Simulation summary

formula & symmetry & case & method & remark & result & experiment \\
\hline
MnP$_{4}$ (manganese tetraphosphide) & I4/mmm & initial space group: Immm & PBEsol & not the ground state & formation energy 0.10 eV/atom & - \\
Cu$_{2}$ZnSnS$_{4}$ (CZTS) & I$\bar{4}$2m & - & RPBE & - & volume 21.7 Å³/atom & Cu2ZnSnS4 (I-4): volume 20.02 Å³/atom (293 K, diffraction) \\
Mg3Cd3P4 & P-42m & - & PBEsol & - & lowest optical phonon at the zone centre (negative if imaginary) -50.48 cm⁻¹ & - \\
ordered Ta$_{1.5}$Nb$_{0.5}$O$_{5}$ & Pm & (001) in-plane biaxial strain of -0.8% & LDA & - & hole mass (harmonic mean over directions) 2.019 m_e; energy relative to the unstrained cell 2.236 meV/atom; mean in-plane stress, positive in tension -3.477 GPa & - \\
cubic lead titanate & Pm$\bar{3}$m & external pressure of 8 GPa & GLLB-SC & - & hole mass (harmonic mean over directions) 0.577 m_e & - \\
ordered In$_{0.5}$Al$_{0.5}$N & Pmn2$_{1}$ & - & PBEsol & - & hole mass (harmonic mean over directions) 0.428 m_e & - \\
HfMo2N3 & C2/m & C2/m order with 33% unlike pairs & SCAN & - & calculated band gap 0.00 eV & - \\
ordered GaSb$_{0.25}$P$_{0.75}$ & P$\bar{4}$3m & - & HSE06 & - & calculated smallest direct gap 1.111 eV & - \\
Ti-Mo-Al compound Ti$_{5}$MoAl$_{10}$ & P4mm & - & r²SCAN & - & formation energy -0.45 eV/atom & - \\
Ga$_{5}$AlP$_{5}$As & Cm & external pressure of 1 GPa & PBE & - & hole mass (harmonic mean over directions) 0.214 m_e & - \\
TiIrSi (titanium iridium silicide) & Pnma & - & PBEsol & - & density of states within about 0.4 eV of the Fermi level 0.640 states/eV per atom & - \\
Nb$_{3}$AsP$_{2}$ & Cm & Cm configuration, 25% heteroatomic pairs & LAK & doubtful: it includes the strain energy of another functional's geometry & formation energy -0.91 eV/atom & - \\
In$_{2}$Ga$_{5}$AlN$_{8}$ (indium gallium aluminum nitride) & Cm & +4.5% biaxial strain in (100), no Poisson relaxation & PBEsol & - & mean electron effective mass 0.10 m_e & - \\
K$_{2}$LaNdO$_{4}$ (potassium lanthanum neodymium oxide) & I$\bar{4}$m2 & - & PBEsol & - & formation energy -2.59 eV/atom & - \\
δ′-Ti2N & I41/amd & +1.5% biaxial strain in the (001) plane & PET-OMAD-S (machine-learned potential) & - & volume 12.5 Å³/atom & unstrained Ti2N (I41/amd): volume 12.58 Å³/atom (diffraction) \\
Fe$_{2}$PBi & P$\bar{6}$m2 & external pressure of 7.5 GPa & PBE & doubtful & lattice constant a 3.238 Å; lattice constant c 6.528 Å; density 9.848 g/cm³; shortest distance from Bi to its first shell of neighbours 2.739 Å; longest distance from Bi to its first shell of neighbours 2.739 Å; change in volume -5.971 % & - \\
YLuTa$_{2}$O$_{8}$ (yttrium lutetium tantalum oxide) & P2 & - & MACE-MPA-0+D3(BJ) (machine-learned potential) & - & shear modulus (Hill average) 62.66 GPa; Young's modulus (Hill average) 162.8 GPa; Poisson's ratio (Hill average) 0.299; longitudinal speed of sound in a polycrystal 5.040 km/s; transverse speed of sound in a polycrystal 2.698 km/s; elastic Debye temperature 390.6 K & - \\
InGaPAs & R3m & (0001) in-plane biaxial strain of +2.4% & LDA & - & volume 24.3 Å³/atom & - \\
In2O3 & Pbcn & -1.5% biaxial strain in the (100) plane & PBE & - & mean electron effective mass 0.13 m_e & unstrained In2O3 (Ia-3): electron mass 0.3 m_e (density-of-states) \\
BaMnSb$_{2}$ (barium manganese antimonide) & I4/mmm & under uniaxial strain of -1.5% in the [001] direction & MACE-MPA-0 (machine-learned potential) & - & energy relative to the unstrained cell 0.994 meV/atom; uniaxial stress, positive in tension -0.669 GPa & - \\
RuFe2Pd & P4/mmm & - & MACE-MPA-0 (machine-learned potential) & - & volume 13.7 Å³/atom & - \\
β-lead dioxide & - & under uniaxial strain of -2% in the [001] direction & PBE & - & volume 14.8 Å³/atom & unstrained PbO2 (P42/mnm): volume 13.88 Å³/atom (diffraction) \\
ScGe$_{2}$SbSe$_{5}$ & P3m1 & - & LDA (VWN) & - & calculated band gap 0.56 eV & - \\
In$_{4}$GaP$_{2}$As$_{3}$ & R3m & +1% biaxial strain in (11$\bar{2}$0), no Poisson relaxation & PBEsol & - & mean distance to the nearest neighbour 2.558 Å; shortest distance from P to its first shell of neighbours 2.512 Å; longest distance from P to its first shell of neighbours 2.575 Å & - \\